Simulation summary

In4S2Se3Te in Pm, No. 6, under 3 GPa
functional: PET-MAD-S 1.6+D3(BJ) (machine-learned potential)
volume: 24.2 Å³/atom

HgCu5 in P4/mmm, No. 123
functional: r2SCAN+D4+SOC
volume: 12.8 Å³/atom

cubic V3Si, uniaxial strain ε = +0.75% along [111]
functional: PET-OMAD-S (machine-learned potential)
volume: 12.6 Å³/atom
observed: unstrained V3Si (Pm-3n): volume = 13.03 Å³/atom (diffraction)

Nb8Si in I4/mmm
functional: HSE12
volume: 17.3 Å³/atom

Sc6Ni2Ru3 in Immm
functional: GGA-PBEsol
volume: 16.9 Å³/atom

In5N2P2Sb in I-4m2
functional: PET-OMat-S (machine-learned potential)
volume: 23.4 Å³/atom

In2Cu3 in R-3m, No. 166
functional: rVV10
remark: doubtful: it relaxed to a cell whose proportions differ from the given one's by over 8%
volume: 18.3 Å³/atom

Ti3NbMn4 in Pmmm, No. 47
functional: GGA-PBEsol
volume: 13.0 Å³/atom

MnZnGa4O8 in F-43m, No. 216
functional: GGA-PBEsol
volume: 10.6 Å³/atom

SnHgSe2 in I-42d, No. 122
functional: PET-MAD-S 1.6 (machine-learned potential)
volume: 33.9 Å³/atom

Ni3In in Pm-3m, No. 221
functional: GGA-PBEsol
volume: 12.5 Å³/atom

Co5PdNi2 in R3m, No. 160
functional: r²SCAN
volume: 11.4 Å³/atom

Nb4WSe10 in R3m, No. 160, +3% (0001) biaxial strain
functional: rVV10
volume: 23.4 Å³/atom

CoPd4Al5 in P4/mmm
functional: MACE-MPA-0 (machine-learned potential)
volume: 13.8 Å³/atom

Al4InP2Sb3 in Imm2, -0.75% uniaxial strain along [001]
functional: vdW-DF2
volume: 28.8 Å³/atom

Ta8Nb2Pd in C2/m, +0.8% uniaxial strain along [010]
functional: GGA-PBEsol
volume: 17.3 Å³/atom